Calculated properties

Crystal; Symmetry; System; Method; Remark; Result; experimental value
Ta₂O₅; Pmm2; uniaxially strained by +0.5% along [001]; PET-OMat-S (machine-learned potential); -; cell volume per atom 12.8 Å3/atom; unstrained Ta2O5 (Pmmm): volume = 12.73 Å³/atom (diffraction)
SnGaCu; I4mm; -; PET-OMat-S (machine-learned potential); -; lowest optical phonon frequency at Γ (imaginary shown as negative) 27.47 cm^-1; -
cubic TiSrO₃; Pm-3m; [110]–[001] shear strain: +2.25%; r²SCAN; -; "total energy per atom referenced to zero strain 2.297 meV atom⁻¹; shear component of the stress tensor 2.744 GPa"; -
SnHfZn₂O₆; R3; -; GGA-PBE; doubtful; mh* (harmonic average over directions) 3.091 mₑ; -